Calculated properties

Crystal  Symmetry  Case  Method  Remark  Volume [Å^3/atom]  observed
Al2PAs  P3m1, #156  -  r2SCAN+D3(BJ)  -  21.5  -
Zn2STe  P63mc, #186  -  PBEsol  -  23.5  -
cubic diamond (carbon)  -  -  PBE+D3(BJ)  -  5.6  volume 5.67 Å³/atom (diffraction)
intermetallic Ni2CuSn  Ama2, #40  under biaxial strain of +2.4% in the (001) plane  PBEsol  -  13.2  unstrained Ni2CuSn (Fm-3m): volume 13.05 Å³/atom (diffraction)
manganese zinc oxide (MnZnO2)  P3m1, #156  -  rigid-ion Morse (force field)  not the ground state  12.7  -
Sb2S3  Pnma  -  SevenNet-l3i5+D3(BJ) (machine-learned potential)  -  23.4  volume 24.16 Å³/atom (diffraction)
scandium tantalum carbide (ScTaC2)  R-3m, #166  -  r2SCAN  -  11.7  -
ReMoSe2S2  P3m1  -  PBE+D3(BJ)  -  18.1  -
beta-platinum dioxide  Pnnm, #58  under biaxial strain of -1.2% in the (001) plane  PET-OMat-S (machine-learned potential)  -  10.9  -
germanium diselenide  I-42d, #122  -  PBEsol  -  26.6  -
PbSnPSb  R3m, #160  -  PBE  -  33.5  -
lithium lanthanum oxide (LiLaO2)  P4/mmm, #123  -  PBE+D3(BJ)  -  12.7  -
CaMg2Sb2  P-3m1  +1% uniaxial strain along [11-20]  PET-OMAD-S+D3(BJ) (machine-learned potential)  -  26.4  unstrained CaMg2Sb2 (P-3m1): volume 28.51 Å³/atom (diffraction)
Cd3Zn3Se2Te4  P3m1, #156  -  Stillinger-Weber (force field)  -  28.9  -
tetragonal La2CoO4  I4/mmm, #139  -  PBE  -  13.4  La2CoO4 (Cmce): volume 13.50 Å³/atom (diffraction)
NiAs-type BiNi  -  -  PET-OMat-S (machine-learned potential)  -  19.6  -
NbMoS2Se2  P3m1  -3.6% biaxial strain in the (0001) plane  PBE+D3(BJ)  -  18.1  -
rubidium copper manganese nitride (RbCuMnN2)  P-4m2, #115  at p = 4.5 GPa  PBE  -  15.7  -
zirconium tin sulfide (ZrSnS4)  Cmmm, #65  -  r2SCAN  -  23.2  -
Mn4O3S3  R32, #155  under biaxial strain of +3% in the (0001) plane  PBE  -  13.7  -
Pb3CdS4  Pmmm  -1% biaxial strain in the (001) plane  r2SCAN  -  24.8  -
hexagonal molybdenum phosphide  -  -  PBE+D2  -  14.4  volume 14.35 Å³/atom (diffraction)
scandium lead tantalum selenide (ScPb2TaSe6)  Fm-3m, #225  -  SevenNet-l3i5 (machine-learned potential)  -  27.5  -
α-PbO  P4/nmm  -  PET-OMat-S+D3(BJ) (machine-learned potential)  -  20.1  volume 19.88 Å³/atom (300 K, diffraction)
lutetium tetraboride  P4/mbm, #127  -  r2SCAN  -  9.8  -
scandium aluminate  R3, #146  -  PBEsol  -  10.0  ScAlO3 (Pnma): volume 9.30 Å³/atom (293 K, diffraction)
strontium hafnate  Cmcm, #63  -  MACE-MPA-0 (machine-learned potential)  -  13.9  -
LaSb5O12  R-3m, #166  under biaxial strain of +1% in the (0001) plane  PET-OMat-S (machine-learned potential)  -  14.9  unstrained LaSb5O12 (R-3m): volume 13.96 Å³/atom (293 K, diffraction)
cadmium zinc selenide (CdZnSe2)  P-4m2, #115  -  PBEsol+U  -  25.0  -
Al3B5N8  Pmm2, #25  at p = 3 GPa  rev-vdW-DF2  -  9.6  -
palladium nickel arsenide (PdNiAs)  P-62m, #189  -  AM05  -  13.5  -
intermetallic Fe9PtPd2  P4/mmm, #123  under biaxial strain of +0.5% in the (001) plane  EAM (force field)  -  12.4  -